crystal, space group, system, functional, remark, result, measured
TiPtS2Se2, #10, -, MACE-MPA-0+D3(BJ) (machine-learned potential), -, cell volume per atom 19.5 Å^3/atom, -
In2AlP2Sb, #156, -, PBE, doubtful, DOS within ~0.2 eV of E_F 0.043 states/eV per atom, -
iron trigallide, #136, -, r2SCAN, -, hole effective mass (harmonic mean over directions) 1.452 m0, -
MgCdSe2, #156, -, PBE, -, a 4.321 Å; lattice parameter c 7.013 Å; mass density 4.315 g cm⁻³; mean distance to the closest neighbouring atom 2.622 Å, -
Ba2Zr7O16, #148, -, MACE-MPA-0 (machine-learned potential), -, cell volume per atom 13.6 Å^3/atom, -
HfWN2, P3m1, -, PET-OMat-S (machine-learned potential), without LO-TO splitting, highest Γ-point phonon frequency 585 cm-1, -
Al2Ga2PAs3, #160, -, PBE, -, calculated bandgap 0.96 eV, -
GaB2Sb3, #156, -, r2SCAN, -, mass density 5.908 g cm⁻³; mean distance to the closest neighbouring atom 2.360 Å; a 3.889 Å; lattice parameter c 19.60 Å, -
vanadium(III) nitride, #225, on the lattice of NbN, PBE, doubtful, DOS within ~0.2 eV of E_F 1.306 states/eV per atom, -
NaHZr2O5, #8, -, HSEsol, -, calculated direct band gap 4.627 eV, -
Zr3Al3C5, #194, -, r2SCAN, -, a 3.348 Å; lattice parameter c 27.64 Å; mass density 5.132 g cm⁻³; mean distance to the closest neighbouring atom 2.143 Å; min. Zr–1NN distance 2.304 Å; longest center-to-vertex distance in the Zr coordination polyhedron 2.493 Å, "a = 3.347, c = 27.642 Å (powder, X-ray diffraction), density 5.02 g/cm³ (ceramic)"
rock-salt ScN, Fm-3m, -, PBEsol, -, cell volume per atom 11.1 Å^3/atom, volume 11.39 Å³/atom (diffraction)
HfTi3Si2Ge2, Pm, at 4.5 GPa, PBEsol, -, DOS within ~0.2 eV of E_F 0.273 states/eV per atom, -
SnGeSi2O8, #5, +1% uniaxial strain along [100], PBE, -, m_e* 0.61 m0, -
VSSe, -, "two-dimensional (2D) nanosheet, -1% biaxial strain in its plane", r2SCAN, -, highest spin moment of any atom 1.032 μB, -
B1 lead monotelluride, -, -, PBE, -, mass density 7.867 g cm⁻³; mean distance to the closest neighbouring atom 3.281 Å; a 6.563 Å; average Pb-site bond length (6 nearest neighbors) 3.281 Å, "density 8.2379 g/cm³ (single crystal, 303.2 K), a = 6.461 Å (X-ray powder diffraction)"
Ba2SnTiO6, #123, at 2 GPa, MS2, doubtful, m_e* 0.70 m0, -
Pb2SeTe, #12, -, PBEsol, -, cell volume per atom 30.8 Å^3/atom, -
InGaAsSb, #160, -, TPSS, doubtful: it includes the strain energy of another functional's geometry, E_f -0.17 eV/atom, -
TaRuN2, #174, at 3 GPa, PBE, -, volume strain ε_V -1.000 %, -
Ta3Nb3Ge2, R32, -, PBEsol, -, E_f -0.26 eV/atom, -
YNbO4, P21/c, +1.2% biaxial strain in the (001) plane, PBEsol, -, cell volume per atom 13.1 Å^3/atom, unstrained YNbO4 (C2/c): volume 12.22 Å³/atom (diffraction)
stishovite (silicon(IV) oxide), -, -, MACE-MPA-0+D3(BJ) (machine-learned potential), -, E_f -2.90 eV/atom, "formation enthalpy -874.4 kJ/mol, or -3.0207 eV/atom (stishovite, 298 K)"
lutetium orthotantalate, #115, at 4.5 GPa, PBEsol, -, cell volume per atom 10.6 Å^3/atom, LuTaO4 (P2/c) at ambient pressure: volume 11.92 Å³/atom (diffraction)
PtAg3, Pm-3m, +1.5% biaxial strain in the (001) plane, PBEsol, -, DOS within ~0.2 eV of E_F 0.330 states/eV per atom; average band velocity magnitude at E_F 8.554 10⁵ m/s; energy relative to the unstrained structure 2.593 meV per atom; mean in-plane stress (negative in compression) 1.566 GPa, -
HfZr2TiO8, #21, -, HSE06, -, calculated direct band gap 4.527 eV, -
CuCo4AlSe8, #216, -, PBEsol, doubtful: the gap is so narrow that the bands may be inverted, m_e* 0.39 m0, -
Co4HfZrSi4, #65, +4.5% shear strain between [001] and [100], PBEsol, -, DOS within ~0.2 eV of E_F 0.531 states/eV per atom; energy relative to the unstrained structure 7.897 meV per atom; shearing stress 4.279 GPa, -
lunar caustic, #167, -, HSE06@PBE, -, calculated direct band gap 3.496 eV, -
Al5GaP6, #157, on the lattice of Al5GaAs6, PBEsol, -, calculated bandgap 1.53 eV, -
Ga2PAs, #156, +1.5% shear strain between [11-20] and [1-100], GW (G0W0@PBEsol), -, calculated direct band gap 1.462 eV, "GaP0.5As0.5 (alloy, F-43m): smallest direct gap 2.04 eV (polycrystal, 1e+17 carriers per cm³, 300 K, electroreflectance)"
Ag3Cu4Al3, #156, +4.5% biaxial strain in the (0001) plane, LAK, -, DOS within ~0.2 eV of E_F 0.249 states/eV per atom, -